First-principles data

Ba2MnP2O8 (C2/m)
functional: HISS
volume: 16.4 A^3/atom
measured: Ba2MnP2O8 (P21/c): volume 14.89 Å³/atom (diffraction)

Ba2MnIn2O6 (R-3m)
functional: SevenNet-l3i5 (machine-learned potential)
volume: 18.6 A^3/atom

orthorhombic BPt (Cmcm)
functional: PBEsol
volume: 10.6 A^3/atom
measured: BPt (P63/mmc): volume 9.91 Å³/atom (diffraction)

monoclinic FeHfNaTe4 (Cm)
functional: r2SCAN
remark: doubtful
volume: 28.7 A^3/atom

cubic Fe2MnSi (Fm-3m)
functional: PET-OMat-S (machine-learned potential)
volume: 10.9 A^3/atom
measured: volume 10.92 Å³/atom (diffraction)

epsilon-Ag3Sn (Pmmn)
functional: PET-OMat-S (machine-learned potential)
volume: 19.5 A^3/atom
measured: volume 18.49 Å³/atom (diffraction)

tetragonal CdSc2Zr (P4/mmm), (001) in-plane biaxial strain of +0.75%
functional: r2SCAN
volume: 23.0 A^3/atom

monoclinic NbO8Ru3 (C2/m)
functional: PBEsol
volume: 10.7 A^3/atom

monoclinic Cu4Ge2HgS2Se6Zn (Cm)
functional: r2SCAN
volume: 21.6 A^3/atom

rhombohedral Cd3MgS2Se2 (R3m), (0001) in-plane biaxial strain of +1%
functional: r2SCAN
volume: 21.3 A^3/atom

tetragonal Li2MgS4Si (I-4), (001) in-plane biaxial strain of +1%
functional: r2SCAN
volume: 20.3 A^3/atom

rhombohedral GaMg2O8Sc3 (R-3m)
functional: PBEsol
volume: 11.5 A^3/atom

tetragonal Cr2Rh3 (I4/mmm)
functional: PBEsol
volume: 12.7 A^3/atom

Sr5Bi2OTe (P4/mmm), at 3 GPa
functional: r2SCAN
volume: 31.4 A^3/atom

TiW4Se10 (P-3m1)
functional: GFN1-xTB (tight binding)
volume: 18.0 A^3/atom

tetragonal AsB2P (P-4m2)
functional: GFN1-xTB (tight binding)
volume: 12.5 A^3/atom

triclinic Ba4Br2C2ClIN4 (P1)
functional: MACE-MPA-0 (machine-learned potential)
volume: 27.9 A^3/atom

Al2BN2As (P3m1)
functional: MACE-MPA-0 (machine-learned potential)
volume: 12.5 A^3/atom

tetragonal Al5Co2Ni2Pt (P4mm)
functional: mBEEF
volume: 11.9 A^3/atom

tetragonal Al4Au4Ni3PdPt4 (I4mm)
functional: r2SCAN
volume: 14.4 A^3/atom

HfTiPtS6 (Cm)
functional: r2SCAN+rVV10
volume: 20.4 A^3/atom

tetragonal MnNi12Pt3 (P4/mmm)
functional: r2SCAN
volume: 11.7 A^3/atom

rhombohedral GaInMgO4 (R3m), (0001) in-plane biaxial strain of -1.6%
functional: revTPSS
volume: 11.7 A^3/atom

tetragonal Pd3ScZn2 (P4/mmm)
functional: PET-OMat-S (machine-learned potential)
volume: 15.7 A^3/atom